Computed values

crystal; space group; functional; remark; result; measured
FeTi2MoO7; P-1; r2SCAN+U; -; "density 4.96 g/cm³; energy above competing phases 59 meV/atom"; -
dipotassium triselenide (K2Se3); Pnma, orthorhombic; HSE06; -; magnetic moment 0.00 μB/atom; -
TlSnSbSe3; P63, hexagonal; r2SCAN+rVV10; -; "shear modulus 10 GPa; Young's modulus 26 GPa"; -
KTcAuH9; Imm2, orthorhombic; r2SCAN; -; volume 12.1 Å³/atom; -
Zr2NiAs2; P63/mmc, hexagonal; PBE; -; formation energy -1.03 eV/atom; -
TmAgF4; P21/m, monoclinic; r2SCAN; -; volume 12.6 Å³/atom; -
Mn2NBr; R-3m, rhombohedral; r2SCAN; -; magnetic moment 0.00 μB/atom; -
La3Al; R-3m, rhombohedral; r2SCAN; the magnetic order is undecided; magnetic moment 0.16 μB/atom; -
CuFeS2; I-42d; r2SCAN; -; "largest atomic moment 3.36 μB; magnetisation 0.00 T; lead of parallel spins over the best other order -392 meV per magnetic atom"; ordered moment = 3.57 μB (chalcopyrite, tetragonal, for Fe, 4.2 K, powder neutron diffraction)
ScMn2Ni4Si2; I4/mmm, tetragonal; r2SCAN; -; magnetic moment 0.00 μB/atom; -
calcium chlorofluoride (CaClF); Pnma, orthorhombic; PBE; -; magnetic moment 0.00 μB/atom; -
LiEu4B3N6; Im-3m, cubic; PBE; -; calculated band gap 0.00 eV; -
NaAuO2; C2/m; HSE06; -; magnetic moment 0.00 μB/atom; -
BaMoF6; Fm-3m, cubic; r2SCAN+U; the magnetic order is undecided; magnetic moment 0.00 μB/atom; -
strontium metagermanate (SrGeO3); Pm-3m, cubic; HSE06; -; calculated band gap 2.09 eV; band gap = 2.7 eV (cubic perovskite)
KTiSi2O6; C2/c; r2SCAN+U; -; volume 11.7 Å³/atom; -